| Crystal | Symmetry | Case | expt. | Method | Remark | Result |
|---|---|---|---|---|---|---|
| YScGe₂O₇ | C2, No. 5 | -2.4% biaxial strain in the (001) plane, other dimensions held | - | r2SCAN meta-GGA | without LO-TO splitting | top zone-centre optical mode 947 cm⁻¹ |
| CaMgF₄ | I4₁/a, No. 88 | - | - | HSE06 hybrid DFT | doubtful: it includes the strain energy of another functional's geometry | formation enthalpy -3.8 eV per atom |
| ordered Mg₀.₅Hg₀.₅Se | R3m, No. 160 | - | - | GAM | - | average volume per atom 30 Å^3/atom |
| ordered In₀.₅Al₀.₂₅Ga₀.₂₅Te | P1, No. 1 | - | - | PET-OMAD-S (machine-learned potential) | without LO-TO splitting | top zone-centre optical mode 314 cm⁻¹ |
| Ba₂OsBiO₆ | R3̄, No. 148 | - | - | DFT (PBEsol) | not the ground state | average volume per atom 15 Å^3/atom |
| MoCo₂Au₂ | P3̄m1, No. 164 | - | - | r2SCAN meta-GGA | - | magnetization M 0.7 μ_B/atom |
| FeNi3Al4 | P4/mmm | -1.2% biaxial strain in the (100) plane | - | SCAN+rVV10 | - | average volume per atom 11 Å^3/atom |
| Ca₂Cu₃Sb | R3̄m, No. 166 | - | - | MACE-MPA-0 (machine-learned potential) | doubtful: it relaxed to a cell whose proportions differ from the given one's by over 8% | G_Hill 19.48 GPa; E_VRH 51.23 GPa; elastic tensor component C11 103.6 GPa; elastic tensor component C12 37.69 GPa; elastic tensor component C13 42.36 GPa; elastic tensor component C33 38.49 GPa |
| CsRbLi₂TiSe₄ | P2, No. 3 | - | - | AK13 | - | direction-averaged hole mass mh (harmonic mean) 1.537 m₀ |
| Cr₃MnIn₂ | P4mm, No. 99 | - | - | r2SCAN meta-GGA | doubtful | formation enthalpy 0.1 eV per atom |
| Cs₂NaInI₄ | P2/m, No. 10 | +1% biaxial strain in the (001) plane | - | r2SCAN meta-GGA | - | strain energy 0.395 meV atom⁻¹; average in-plane stress (σxx + σyy)/2 (tensile > 0) 0.131 GPa |
| Sr₂ScNbO₆ | Fm3̄m, No. 225 | - | - | MACE-MPA-0 (machine-learned potential) | - | formation enthalpy -3.2 eV per atom |
| GeSi₁₀C | P3m1, No. 156 | -3% biaxial strain in the (0001) plane | - | SOGGA | without LO-TO splitting | top zone-centre optical mode 714 cm⁻¹ |
| Ta₃MoZn₂C₂ | P3m1, No. 156 | - | - | r2SCAN meta-GGA | - | bulk resistivity at room temperature 43 micro-ohm cm |
| CaScCu2Al2 | P-3m1 | - | - | HSE12 | - | lowest ω_opt(Γ) (< 0 if imaginary) 101.8 cm⁻¹ |
| AgSr₂LaSe₄ | P2/m, No. 10 | - | - | HSE06 hybrid DFT | - | compression modulus 48 GPa |
| cesium hexabromohafnate | R3̄m, No. 166 | - | - | DFT (PBEsol) | without LO-TO splitting | top zone-centre optical mode 198 cm⁻¹ |
| La₂AuO₂ | I4/mmm, No. 139 | - | - | HSE06 hybrid DFT | - | calculated VBM–CBM gap 0.0 eV |
| Ag3AuAl | Cm | - | - | PET-OMAD-S (machine-learned potential) | - | formation enthalpy -0.1 eV per atom |
| CdGaBiSe | R3m | - | - | DFT (PBEsol) | - | average volume per atom 30 Å^3/atom |
| CdAlSiN3 | P21 | -3% biaxial strain in the (100) plane | - | HSE06+BSE | - | real part of the complex refractive index at 589 nm with excitonic effects 2.269 |
| ScBi₅Ga₂O₂ | I4/mmm, No. 139 | - | - | HSE06 hybrid DFT | doubtful: the cell and its end members may not have kept one structure | enthalpy of mixing ΔH_mix from the Pm3̄m end members Sc₃GaO and Bi₃GaO -118.6 meV atom⁻¹ |
| LuTaO4 | I41/a | on the lattice of LuVO4 | unstrained LuTaO4 (M'-type fergusonite, P2/a, P2/c): static permittivity = 16.2 (ceramic, 300 K, infrared reflectivity fit) | r2SCAN meta-GGA | - | static dielectric constant κ 28 |
| MgZnO2 | R3m | -1% biaxial strain in the (0001) plane | - | DFT-LDA | doubtful | direction-averaged hole mass mh (harmonic mean) 0.754 m₀ |